Calculated properties

Within GGA-PBEsol, BiNiLa [F$\bar{4}$3m] is found to have a mean atomic volume of 24 Å^3/atom.

Within PBEsol+D3(BJ), AlLa$_{3}$O [Pm$\bar{3}$m] is found to have a mean atomic volume of 24 Å^3/atom.

Within r²SCAN, GeTa$_{3}$C$_{3}$Sn [Amm2] is found to have a mean atomic volume of 17 Å^3/atom.

Within TM, TiZr$_{3}$N [Pm$\bar{3}$m] is found to have a mean atomic volume of 18 Å^3/atom.

BeInAlSe4 [I-4] was studied in HSE, where its mean atomic volume equals 24 Å^3/atom.

CsRbHOCl [P1] was studied in GAM, where its mean atomic volume equals 29 Å^3/atom.

GeP (germanium monophosphide) [R3m] was studied in LDA, where its mean atomic volume equals 20 Å^3/atom. In the lab, GeP (C2/m) shows a volume of 20.75 Å³/atom (90 K, diffraction).

Within LDA, La4Se3O4 [Amm2] is found to have a mean atomic volume of 20 Å^3/atom. In experiments on it, the volume is 21.02 Å³/atom (298 K, diffraction).

InHgCsBr$_{6}$ [P312] was studied in PET-OMat-S+D3(BJ) (machine-learned potential), where its mean atomic volume equals 39 Å^3/atom.

Ba$_{3}$OS$_{2}$ [P$\bar{3}$m1] was studied in Hartree-Fock, where its mean atomic volume equals 31 Å^3/atom.

Within rigid-ion Morse (force field), BaZnO2 [P3121] (-2.4% uniaxial strain along [0001]) is found to have a mean atomic volume of 17 Å^3/atom. When unstrained BaZnO2 (P3121) is measured, the volume is 16.84 Å³/atom (diffraction).

AgHgSbO4 [I-4] was studied in GGA-PBEsol, where its mean atomic volume equals 16 Å^3/atom.

Within vdW-DF-cx, Zn$_{2}$Au$_{2}$La [I4/mmm] is found to have a mean atomic volume of 20 Å^3/atom.

Within EAM (force field), Cu$_{4}$TiAgPt$_{4}$ [Pmmm] (pressurized to 10 GPa) is found to have a mean atomic volume of 13 Å^3/atom.

Cd3HgTe4 [R3m] was studied in PET-OMat-S (machine-learned potential), where its mean atomic volume equals 37 Å^3/atom.

Au$_{4}$V [C2/m] was studied in PET-OMat-S (machine-learned potential), where its mean atomic volume equals 17 Å^3/atom.

ordered Sn$_{0.4}$Ge$_{0.6}$S$_{0.4}$Te$_{0.6}$ [Cm] ([100] axis strained uniaxially by -0.5%) was studied in r²SCAN, where its mean atomic volume equals 27 Å^3/atom.

Within GGA-PBEsol, SnV$_{5}$ [Cmmm] is found to have a mean atomic volume of 14 Å^3/atom.

Within SevenNet-l3i5 (machine-learned potential), CoRuVSi$_{3}$ [R3m] (pressurized to 6 GPa) is found to have a mean atomic volume of 14 Å^3/atom.

Within MACE-MPA-0 (machine-learned potential), Al$_{4}$CuW [P4/mmm] is found to have a mean atomic volume of 17 Å^3/atom.

Mg2AuCu3 [R-3m] was studied in GGA-PBEsol, where its mean atomic volume equals 15 Å^3/atom.

Within r²SCAN, NaLiSrSiO4 [I-4] (-3% biaxial strain in the (001) plane) is found to have a mean atomic volume of 12 Å^3/atom.

K2NiF4-type VSr$_{2}$O$_{4}$ (+1.6% biaxial strain parallel to (100)) was studied in r²SCAN, where its mean atomic volume equals 13 Å^3/atom. As measured, unstrained VSr2O4 (I4/mmm) has a volume of 13.22 Å³/atom (diffraction).

Ga2O3 [R-3] (at 6 GPa) was studied in rMS-RPBEl, where its mean atomic volume equals 10 Å^3/atom. As measured, Ga2O3 (C2/m) at ambient pressure has a volume of 10.44 Å³/atom (273 K, diffraction).

Al$_{3}$ZrHf$_{2}$ [Cmmm] was studied in PET-OMat-S (machine-learned potential), where its mean atomic volume equals 19 Å^3/atom.

Within r²SCAN, SnZrRa$_{2}$O$_{6}$ [Fm$\bar{3}$m] (+2% biaxial strain parallel to (001)) is found to have a mean atomic volume of 15 Å^3/atom.

Within WC, Ag$_{2}$BaS$_{2}$ [I4/mmm] is found to have a mean atomic volume of 22 Å^3/atom. Experimentally, Ag2BaS2 (P-3m1) has a volume of 23.97 Å³/atom (diffraction).

Within HSE, ordered ZrVSn$_{0.5}$Ge$_{0.5}$ [Imma] is found to have a mean atomic volume of 18 Å^3/atom.

Within LDA, MgCd$_{2}$S$_{2}$Te [Imm2] is found to have a mean atomic volume of 26 Å^3/atom.

Ba2F2ClBr [P4mm] was studied in GGA-PBEsol, where its mean atomic volume equals 24 Å^3/atom.

Within SevenNet-l3i5 (machine-learned potential), ZrLa$_{2}$BaO$_{6}$ [R3] is found to have a mean atomic volume of 17 Å^3/atom.

BaSrMgAs2 [Cmc21] was studied in GGA-PBEsol, where its mean atomic volume equals 30 Å^3/atom.